DFT results

MoRh2Pt in Pmm2, no. 25, +2.25% uniaxial strain along [010] by DFT (r2SCAN) → volume 14.6 Å³/atom
cubic SrTaO3, +1.5% biaxial strain in the (110) plane by r2SCAN+SOC → volume 13.3 Å³/atom
PtZrSe3Te in Pm, no. 6 by r2SCAN+rVV10 → volume 24.4 Å³/atom
ordered In0.8Ga0.2Sb in I-4, no. 82 by DFT (LDA) → volume 32.5 Å³/atom
plumbous oxide in Amm2, no. 38 by hybrid DFT (HSE06) → volume 26.8 Å³/atom; vs observed: PbO (P4/nmm): volume 19.65 Å³/atom (30 K, diffraction)
CoAu4Cu5 in P3m1, no. 156 by PET-OMat-S (machine-learned potential) → volume 14.6 Å³/atom
Zr5TaGe4 in P4/m, no. 83, +1% biaxial strain in the (001) plane by DFT (r2SCAN) → volume 19.1 Å³/atom
Co3Pd4Ni in Pmm2, +1% uniaxial strain along [010] by PET-OMat-S (machine-learned potential) → volume 13.3 Å³/atom
Hg3SeTe2 in I-4m2 by MS2 → volume 32.6 Å³/atom
BeCuGaTe3 in Cc, no. 9 by DFT (PBEsol) → volume 25.1 Å³/atom
LaAg2GeSb in P4/nmm by PET-OMat-S (machine-learned potential) → volume 23.7 Å³/atom
SrMg2Hg2 in I4/mmm, no. 139 by DFT (r2SCAN) → volume 26.3 Å³/atom
tellurium in Pm-3m, no. 221 by DFT (r2SCAN) → volume 32.4 Å³/atom; vs observed: Te (P3121): volume 33.99 Å³/atom (diffraction)
Ba4RhP in C2/m, no. 12, +0.8% biaxial strain in the (001) plane by MACE-MPA-0 (machine-learned potential) → volume 48.5 Å³/atom
InGaO3 in Cmc21, -1% biaxial strain in the (010) plane by rev-vdW-DF2 → volume 12.6 Å³/atom; vs observed: unstrained InGaO3 (P63/mmc): volume 11.42 Å³/atom (diffraction)
Zr5Ru4Co in P4/mmm, no. 123, at 12 GPa by DFT (PBEsol) → volume 15.7 Å³/atom
β1-Cu3Al in Fm-3m, +0.5% uniaxial strain along [111] by DFT (LDA) → volume 11.7 Å³/atom
SrFe2Se4 in I4/m, no. 87 by DFT (PBEsol) → volume 21.2 Å³/atom
ordered Ta0.5Nb0.5Ru2 in P-3m1, no. 164 by PET-OMat-S (machine-learned potential) → volume 15.6 Å³/atom
Ba2PbSe4 in I4/mmm, no. 139 by DFT (PBEsol) → volume 33.0 Å³/atom
wurtz-stannite MgCu2SiSe4, -1% uniaxial strain along [010] by DFT (r2SCAN) → volume 21.9 Å³/atom; vs observed: unstrained MgCu2SiSe4 (Pmn21): volume 21.98 Å³/atom (293 K, diffraction)
Ta12IrRh3 in Fm-3, no. 202 by DFT (r2SCAN) → volume 17.0 Å³/atom
LaZn3Al in I4mm, no. 107, -0.8% uniaxial strain along [110] by PET-OMat-S (machine-learned potential) → volume 20.1 Å³/atom
C7H5P in Pc, no. 7, at 0.5 GPa by rVV10 → volume 11.3 Å³/atom